CaSb10O10S6 (C2/c): theory against experiment

Volume
- calculated, HSE06 hybrid DFT: 20.81 Å³/atom
- calculated, r2SCAN meta-GGA: 20.6 Å³/atom
- lab: 19.86 Å³/atom (diffraction)
- lab: 19.86 Å³/atom (diffraction)

Density
- calculated, HSE06 hybrid DFT: 4.76 g/cm³
- calculated, r2SCAN meta-GGA: 4.81 g/cm³
- lab: 4.8 g/cm³ (sarabauite, directly measured, natural mineral)
- lab: 4.99 g/cm³ (sarabauite, calculated from X-ray cell)